AgCuBr2 (11-20) surface (P3m1), 8.3 Å thick film | LDA | calculated E_g 1.10 eV
2H-SnS2 (P-3m1), sheet, 3 layers | LDA | electron effective mass 0.37 m0
LaAlO3 (C2/m) | SevenNet-l3i5 (machine-learned potential) | volume 14.4 Å³ per atom; vs lab value: LaAlO3 (Pm-3m): volume 11.08 Å³/atom (diffraction)
La2Pd4CdPb (P-3m1) | PET-MAD-S 1.6 (machine-learned potential) (remark: without LO-TO splitting) | highest Γ-point phonon frequency 144 cm-1
scheelite-type NaO4I (I41/a), (001) surface, 5.7 Å film | LDA | IP 8.48 eV
rutile TiO2 (100) surface, 9.3 Å thick film | GGA-PBE | electron affinity χ 5.25 eV; vs lab value: TiO2 (rutile, P42/mnm): electron affinity 4 eV (single crystal, derived from Au barrier height, assuming effective mass 9 m0, Au Schottky barrier)
CoAl2 (11-20) surface (P-3m1), 6.9 Å thick film | r²SCAN | magnetization M 0.40 μB/atom
AgCrP2Se6 (C2), ultrathin sheet, 2 layers thick | GGA-PBE | direction-averaged hole mass m_h (harmonic mean) 1.037 m0 | largest atomic spin magnetic moment 3.102 μ_B
AuIn4 (C2/m) | GGA-PBEsol | formation energy -0.07 eV per atom
ZnTe (F-43m) | RPBE+D3(BJ) | calculated E_g 1.23 eV; vs lab value: band gap 2.3 eV (300 K)
ordered HfS0.5SeTe0.5 (P3m1) | r2SCAN+D3(BJ) (remark: doubtful) | density of states within about 0.4 eV of the Fermi energy 0.117 states/eV per atom
ordered Mg0.25Cd0.75S (P-43m) | PBE+D4 | calculated widest band gap in the vicinity of the Fermi level 1.505 eV | calculated occupied-unoccupied gap 1.505 eV
hcp Ru (P63/mmc), (10-10) surface, 9.3 Å film | GGA-PBEsol | E_vac − E_F 4.86 eV; vs lab value: work function 4.6 eV (single crystal, (10-10) face, recommended from several methods)
Sr2PdZnSi6 (Cm) | GGA-PBE (remark: doubtful) | density of states within about 0.2 eV of the Fermi energy 0.243 states/eV per atom
In3AsSb2 (P3m1), neutral Sb_As, pure-element reservoirs, 24-atom supercell | PET-OMAD-S (machine-learned potential) | formation energy 0.15 eV
CaMgCl4 (C2/m) | PBE+D4 | G_VRH 12.16 GPa | E_VRH 30.77 GPa | Poisson's ratio (Hill) 0.265
HfTaTe4 (P2/m) | LDA | density of states within about 0.2 eV of the Fermi energy 0.502 states/eV per atom
AsSbSTe2 (R3m), ultrathin sheet, 1 ML | PBE+D3 (remark: doubtful) | electron affinity χ 3.87 eV
ordered Ge1.5Si1.5N4 (Imm2) | r²SCAN | unit-cell parameter a 5.631 Å | lattice constant b 5.654 Å | cell parameter along the c axis 7.981 Å
Ge5SiN8 (F-43m), Ga substituting for Ge (4-fold site), 1 in 10 | PBE+D3 | total spin moment m_s of the cell 0.972 μ_B | largest atomic spin magnetic moment 0.121 μ_B
chalcopyrite AgAlTe2 (110) surface, 8.8 Å thick film | PBEsol+D3(BJ) | calculated smallest direct gap 1.472 eV; vs lab value: bulk AgAlTe2 (I-42d): band gap 2.3 eV
ordered Na0.5Li0.5AlO2 (010) surface (C2/m), 7.1 Å thick film | GGA-PBEsol | electron affinity χ 2.16 eV
ordered Sn0.5Si0.5C (P3m1), Ga_Si (site 4 of 4), 8.33% Ga substitution | GGA-PBEsol (remark: doubtful) | total spin moment m_s of the cell 0.002 μ_B | largest atomic spin magnetic moment 0.000 μ_B
CaPbF4 (010) surface (P2_1/m), 5.6 Å thick film | HSE06@PBE | calculated smallest direct gap 6.063 eV